* cesium zirconate (Cs$_2$ZrO$_3$) [Cmcm]: HSE calculated minimum direct band gap 5.42 eV
* La$_2$Pt$_2$CdH$_5$ [P4/mbm]: r2SCAN+D4 mean atomic volume 14.3 Å3/atom
* Ni3MnCl8 [R-3m]: r2SCAN+U+rVV10 E$_f$ -1.18 eV/atom
* pentaniobium trisilicide (Nb$_5$Si$_3$) [I4/mcm]: DFT-LDA mean atomic volume 15.5 Å3/atom [lab value: volume = 15.91 Å³/atom (diffraction)]
* Tl$_3$TaSe$_6$ [C2]: r²SCAN net spin moment 0.00 μ_B/atom
* ZrFe3CoP2 [Amm2]: r²SCAN mean atomic volume 12.6 Å3/atom
* ordered LiSr$_{0.5}$Ca$_{0.5}$H$_3$ [R32]: DD-RSH-CAM with spin-orbit coupling calculated VBM–CBM gap 3.79 eV
* Na$_2$Li$_2$Sn$_3$S$_8$ [P$\bar{4}$]: r²SCAN D$_{calc}$ 2.99 g cm⁻³, energy above the convex hull of competing phases 38 meV per atom, cohesive energy 3.48 eV/atom
* Tl$_2$CdPdCl$_6$ [I4/mmm]: r²SCAN calculated VBM–CBM gap 0.54 eV
* RbY$_3$Te$_5$ [P2$_1$/m], spin-restricted: r2SCAN+rVV10 calculated VBM–CBM gap 1.11 eV
* cinnabar-type mercury selenide: HSE calculated minimum direct band gap 1.49 eV [lab value: HgSe (F-43m): band gap = 0.0 eV (zero-gap material)]
* Mn$_2$OF$_2$ [Pna2$_1$]: r2SCAN+U net spin moment 0.00 μ_B/atom
* Be$_3$MnTe$_4$ [I$\bar{4}$2m]: HSE maximum magnetic moment on an individual atom 4.45 Bohr magnetons, μ$_{0M}$ 0.00 T
* Pb$_2$FeOsO$_6$ [I4/m]: r2SCAN+U net spin moment 0.00 μ_B/atom
* Ce2O2(CN2) [P-3m1]: the free ion's multiplets effective magnetic moment of the free f ion at 300 K 2.6 Bohr magnetons
* K$_2$BaCrCl$_6$ [P$\bar{1}$]: r2SCAN+rVV10 mean atomic volume 27.6 Å3/atom
* Na$_2$InSb [Fm$\bar{3}$m]: r2SCAN+rVV10 E$_f$ -0.34 eV/atom
* TiTaCo [Fddd]: GGA-PBE D$_{calc}$ 10.48 g cm⁻³, cohesive energy 6.39 eV/atom, density of states at the Fermi energy 1.19 per eV per atom
* LuPt$_2$In [Imm2]: r²SCAN D$_{calc}$ 15.19 g cm⁻³, energy above the convex hull of competing phases 42 meV per atom, cohesive energy 5.54 eV/atom, density of states at the Fermi energy 0.41 per eV per atom
* CsYTe$_4$ [P4/nbm]: r2SCAN+rVV10 bulk modulus B 31 GPa
* inverse trirutile Cr2WO6 [P42/mnm]: PBEsol+DMFT at 600 K magnetic-ion contribution to the states at the poorer edge of the DMFT gap (0 if there is no gap or a wide band sets it) 30 %, mean long-time local moment on chromium in dynamical mean-field theory 2.9 Bohr magnetons
* NaCrFeP$_2$ [P4/nmm]: r²SCAN mean atomic volume 15.0 Å3/atom
* aluminum arsenate (AlAsO$_4$) [P3$_1$21]: r²SCAN G 27 GPa, Young's modulus of elasticity 65 GPa
* KAg2Br3 [P-4m2]: r2SCAN+rVV10 net spin moment 0.00 μ_B/atom
* Fe$_2$CrO$_6$ [C2]: r2SCAN+U E$_f$ -1.52 eV/atom
* lithium tetrafluoroaurate (LiAuF$_4$) [P2$_1$/c]: r²SCAN ε$_{elec}$ from r2SCAN 2.51
* Ti$_5$W$_2$Os$_5$Si$_6$ [P1]: GGA-PBE E$_f$ -0.65 eV/atom
* Fe$_3$NiAs$_2$ [P4mm]: r²SCAN D$_{calc}$ 7.85 g cm⁻³, cohesive energy 4.14 eV/atom, density of states at the Fermi energy 0.40 per eV per atom
* TlLu(CO$_3$)$_2$ [P2$_1$/m]: PBE0 mean atomic volume 15.2 Å3/atom
* full-Heusler Ni$_2$TiSn: GGA-PBE E$_f$ -0.43 eV/atom [lab value: formation enthalpy = -0.485 eV/atom (298 K, direct reaction calorimetry)]
* Cs$_2$Li$_2$ZrSe$_4$ [C222]: r2SCAN+rVV10 mean atomic volume 31.2 Å3/atom
* Li2HfN2 [P42/nmc]: HSE calculated VBM–CBM gap 3.43 eV